DFT results

As (Cmce); PBE+D3(BJ); density of states within about 0.2 eV of the Fermi energy 0.083 states/eV per atom
WC-type molybdenum phosphide; PBE; density of states within about 0.2 eV of the Fermi energy 0.405 states/eV per atom; avg. Fermi velocity v_F 6.040 10⁵ m/s; Hill-averaged shear modulus G_H 135.8 GPa; isotropic Young's modulus in the Voigt–Reuss–Hill (VRH) scheme 337.7 GPa; C11 341.8 GPa; C12 119.4 GPa
cubic cobalt monosilicide (Fm3̄m); PBEsol; density of states within about 0.2 eV of the Fermi energy 0.716 states/eV per atom; total energy with respect to the P213 structure 760.8 meV atom⁻¹
rhombohedral tantalum ditelluride (R3̄m); LDA; density of states within about 0.2 eV of the Fermi energy 0.652 states/eV per atom; avg. Fermi velocity v_F 4.931 10⁵ m/s; direction-averaged Drude plasma frequency 4.149 eV; Drude ħω_p (ab-plane component) 4.762 eV; Drude ħω_p (c-axis component) 2.510 eV; bulk resistivity × MFP, directional mean 14.84 10⁻¹⁶ Ω m² [lab value: TaTe2 (C2/m): plasma energy = 2.83 eV (in the basal plane, 300 K, ab-plane reflectance)]
tetragonal ZrWTe₈ (P422), +2.4% strain along the [110] axis, no transverse cell relaxation; LDA; density of states within about 0.2 eV of the Fermi energy 0.290 states/eV per atom
tetragonal Mg₂Sb (I4/mmm); PBEsol; density of states within about 0.2 eV of the Fermi energy 0.284 states/eV per atom; Hill-averaged shear modulus G_H 15.51 GPa; isotropic Young's modulus in the Voigt–Reuss–Hill (VRH) scheme 42.11 GPa; C11 82.48 GPa; C12 26.19 GPa; C13 36.74 GPa
orthorhombic Sr₂GaAl₂Ge (Pmm2), biaxially strained by +1.5% in the (100) plane, cell otherwise fixed; PBE; density of states within about 0.2 eV of the Fermi energy 0.351 states/eV per atom
moncheite (platinum ditelluride), same cell size and shape as VTe₂; vdW-DF-cx; density of states within about 0.2 eV of the Fermi energy 0.660 states/eV per atom
ε-tantalum nitride (P6̄2m), +0.75% (101̄0) biaxial strain; PBE; density of states within about 0.2 eV of the Fermi energy 0.100 states/eV per atom; E_strain 2.416 meV atom⁻¹; half-trace of the in-plane stress tensor (compression negative) 4.571 GPa
SbAlNP (P3m1); LDA; density of states within about 0.2 eV of the Fermi energy 0.277 states/eV per atom
tetragonal Hf₂TiVN₄ (P4mm), at 4 GPa; r2SCAN; density of states within about 0.2 eV of the Fermi energy 0.482 states/eV per atom
hexagonal MoReS₄ (P6̄m2), at 2 GPa; rev-vdW-DF2; density of states within about 0.2 eV of the Fermi energy 0.563 states/eV per atom; largest on-site spin moment 0.000 μ_B
orthorhombic TiWB₃ (Cmcm); WC; density of states within about 0.2 eV of the Fermi energy 0.373 states/eV per atom
tetragonal WCu (P4/nmm); MS2; density of states within about 0.2 eV of the Fermi energy 0.547 states/eV per atom; avg. Fermi velocity v_F 4.197 10⁵ m/s
trigonal VPt₂Se₄Te₂ (P3̄m1); vdW-DF-cx; density of states within about 0.2 eV of the Fermi energy 0.506 states/eV per atom; near-E_F spin polarization 69.68 %; largest on-site spin moment 1.684 μ_B
orthorhombic WMo (Cmmm), +2% (001) biaxial strain; PBEsol (remark: doubtful: the k-mesh, or the interpolation on it, may be too coarse); density of states within about 0.2 eV of the Fermi energy 0.531 states/eV per atom
orthorhombic In₄AlN₄As (Imm2); rSCAN; density of states within about 0.2 eV of the Fermi energy 0.130 states/eV per atom
hexagonal CdZnSi (P6̄m2), at 8 GPa; SCAN; density of states within about 0.2 eV of the Fermi energy 0.305 states/eV per atom
ZrTiSe4 (P-4m2); PBE (remark: doubtful); density of states within about 0.2 eV of the Fermi energy 0.114 states/eV per atom
hexagonal LaPtIn (P6̄2m); PW91; density of states within about 0.2 eV of the Fermi energy 0.702 states/eV per atom
MoReTe4, sheet, +1.6% uniaxial strain along a shortest lattice vector; PBEsol; density of states within about 0.2 eV of the Fermi energy 0.371 states/eV per atom; E_strain 2.282 meV atom⁻¹; uniaxial membrane stress (negative in compression) 1.379 N/m
orthorhombic TaNbRu₅Co (Immm), +1.5% strain applied along the [100] axis; PBEsol; density of states within about 0.2 eV of the Fermi energy 1.185 states/eV per atom
L12 PtFe₃ (Pm3̄m); r2SCAN+rVV10; density of states within about 0.2 eV of the Fermi energy 0.958 states/eV per atom; avg. Fermi velocity v_F 3.055 10⁵ m/s; near-E_F spin polarization -79.74 %; largest on-site spin moment 3.056 μ_B [lab value: ordered moment = 2.7 μB (ordered fcc, for Fe)]
tetragonal Ca₃Zr₃Sn₂C₂ (P4̄m2); SCAN; density of states within about 0.2 eV of the Fermi energy 0.485 states/eV per atom